Computed values

Compound; Space group; Case; Theory; Volume [Å³/atom]; experiment
Li₆O₂ClBr; P4/mmm; ε_biax = +1% in the (001) plane; DFT (r2SCAN); 12; -
rutile-type ZrO2; P42/mnm; -1.5% biaxial strain in the (001) plane; PET-OMat-S+D3(BJ) (machine-learned potential); 13; unstrained ZrO2 (P21/c): volume 11.73 Å³/atom (298 K, diffraction)
rhombohedral GaLaO3; R-3c; -; MACE-MPA-0 (machine-learned potential); 12; volume 11.91 Å³/atom (diffraction)
InAlO₃; P6₃/mmc; under 3 GPa pressure; PET-OMAD-S+D3(BJ) (machine-learned potential); 11; -
bismuth(III) sulfide (Bi₂S₃); R-3m; ε_biax = +1.5% in the (0001) plane; r2SCAN+D3(BJ); 26; unstrained Bi2S3 (Pnma): volume 25.36 Å³/atom (diffraction)
RbKMg2F6; P4/mmm; -0.8% biaxial strain in the (001) plane; DFT (PBE); 14; -
YSc₂In₂N₅; Imm2; ε_biax = +2% in the (001) plane; DFT (LDA); 12; -
Sn₅Ge₃; P-43m; ε_biax = -1.2% in the (001) plane; DFT (PBE); 32; -
C15 HfV2; Fd-3m; -; DFT (PBEsol); 16; volume 16.87 Å³/atom (diffraction)
Cs₂Pb₂Cl₃Br₃; P-4m2; ε_biax = +2% in the (001) plane; DFT (PBEsol); 39; -
Fe₃Co₃S₈; R-3m; -; DFT (PBE); 15; -
HfTiS4; I-4m2; -; DFT (PBE); 22; -
Au₂VCS; P-6m2; -; BLYP; 18; -
alpha-tin; -; -; PBEsol+SOC; 35; volume 34.19 Å³/atom (diffraction)
Tl₂Ga₂SSe₃; P3m1; under 0.5 GPa pressure; PBE+D3(BJ); 26; -
Ta₃Ga₂; P4/mbm; -; PET-MAD-S 1.6 (machine-learned potential); 17; -